Computed values

Formula	Symmetry	System	expt.	Functional	Remark	Mean atomic volume [Å^3/atom]
InGaPSb	Pmm2, #25	-2.4% biaxial strain in the (100) plane	-	SevenNet-l3i5+D3(BJ) (machine-learned potential)	-	26.2
SnHgSeTe	Pmm2, #25	+4.5% uniaxial strain along [010]	-	rSCAN	-	29.5
cubic Laves phase ScAl<sub>2</sub>	-	-	-	r²SCAN	-	18.0
FePd	Pm-3m, #221	at 1.5 GPa	-	GGA-PBEsol	not the ground state	13.4
AlP	P63/mmc	-	-	optB88-vdW	-	25.3
Ta2Co	I4/mcm	-	volume = 15.49 Å³/atom (diffraction)	GGA-PBE	-	15.6
BaW<sub>6</sub>O<sub>18</sub>	P6mm, #183	-3% biaxial strain in the (0001) plane	-	GGA-PBEsol	-	13.7
alpha-NaS	-	-	NaS (R-3m): volume = 26.23 Å³/atom (diffraction)	GGA-PBE	-	22.9
NiAgAl3	P3m1	+1.2% biaxial strain in the (0001) plane	-	r²SCAN+rVV10	-	15.7
CuGaBTe<sub>4</sub>	I-4, #82	-1% uniaxial strain along [001]	-	GGA-PBE	-	26.3
PdAu<sub>2</sub>In<sub>2</sub>Sb	P-4m2, #115	-	-	PET-MAD-S 1.6 (machine-learned potential)	-	22.5
GaY<sub>3</sub>N<sub>4</sub>	P-43m, #215	-	-	DFT-LDA	-	15.7
Sn	P63/mmc	+1.6% biaxial strain in the (11-20) plane	unstrained Sn (I41/amd): volume = 27.05 Å³/atom (diffraction)	GGA-PBEsol	-	35.6
Zn5S4Se	I-4m2	-1.2% biaxial strain in the (001) plane	-	PET-OMat-S (machine-learned potential)	-	20.6
Ge<sub>5</sub>SiN<sub>8</sub>	F-43m, #216	-2% biaxial strain in the (001) plane	-	PET-MAD-S 1.6+D3(BJ) (machine-learned potential)	-	9.3
TaNbAl6	P4/mmm	+0.5% biaxial strain in the (001) plane	-	MACE-MPA-0 (machine-learned potential)	-	15.5